DFT results

| Crystal | Space group | Case | Theory | Remark | Result | expt. |
|---|---|---|---|---|---|---|
| Ga₅P₂As₃ | #119 | - | r²SCAN-L | - | computed bandgap energy 1.2 eV | GaAs0.6P0.4 (alloy, F-43m): band gap = 1.91 eV (300 K) |
| Zn₂Mg₃S₃Se₂ | #160 | [1-100] axis strained uniaxially by -2.25% | DFT-PBEsol | - | ⟨ε⊥⟩ 0.756 % | - |
| Mg2CdBN3 | P63/mmc | - | optB86b-vdW | - | E_f -0.6 eV per atom | - |
| SnPb₃SeTe₃ | #123 | +1% equibiaxial strain in (001) | SCAN | - | strain energy 2.617 meV/atom; mean in-plane stress σ∥ (positive = tensile) 1.215 GPa | - |
| PbIn₂Br₆ | #146 | - | DFT-PBEsol | - | wavenumber of the lowest-lying optical phonon at the Brillouin zone centre (negative if imaginary) 36.80 cm⁻¹; average high-frequency dielectric constant 4.822; orientationally averaged refractive index in the long-wavelength limit 2.196 | - |
| Cd5ZnS3Se3 | R3 | - | MACE-MPA-0 (machine-learned potential) | - | E_f -0.6 eV per atom | - |
| Zn₃CdS₂Se₂ | #35 | - | DFT-PBEsol | doubtful | static dielectric constant 10 | - |
| Pt₃WMo₂Nb₆ | #71 | - | DFT-r2SCAN | doubtful: the cell and its end members may not have kept one structure | alloy formation enthalpy from the Fm-3m parent compounds Nb₂MoPt and Nb₂WPt -3.052 meV/atom | - |
| Ga2NP | Pmn21 | - | DFT-r2SCAN | - | a-axis length 3.493 Å; b-axis length 6.158 Å; lattice constant c 5.719 Å; theoretical density 4.979 g/cm3; mean nearest-neighbour (NN) spacing 2.058 Å | - |
| CuNiY₂C | #123 | - | MACE-MPA-0 (machine-learned potential) | - | bulk modulus B 93 GPa | - |
| Sn₂Be₂P₃As | #5 | - | DFT-r2SCAN | - | a-axis length 12.24 Å; b-axis length 5.458 Å; lattice constant c 5.459 Å; theoretical density 4.299 g/cm3; mean nearest-neighbour (NN) spacing 2.286 Å; β angle of the conventional unit cell 116.3 degrees | - |
| Co₂YSiAs | #42 | - | DFT-HSE06 | - | magnetic moment 0.5 μ_B/atom | - |
| AuLaSb₂ | #129 | - | BLYP | doubtful | DOS near EF (about ±0.2 eV) 0.362 states/eV per atom | - |
| Li2MgSnS4 | P2/m | - | PET-OMat-S (machine-learned potential) | - | shear modulus (VRH average) 31.98 GPa; Hill Young's modulus EH 78.67 GPa; Hill-averaged Poisson ratio 0.230; speed of sound (longitudinal, polycrystalline) 5.315 km/s; transverse sound velocity vt of the polycrystalline aggregate 3.147 km/s; elastic Debye temperature θD 393.6 K | - |
| H2InI2Br3 | P1 | - | r²SCAN+D4 | - | average volume per atom 33 Å3/atom | - |
| TiZr3 | Pmm2 | - | DFT-PBEsol | - | theoretical density 6.335 g/cm3; mean nearest-neighbour (NN) spacing 3.065 Å; a-axis length 3.135 Å; b-axis length 4.987 Å; lattice constant c 5.391 Å; average of the 12 shortest interatomic distances from the Ti site 3.094 Å | - |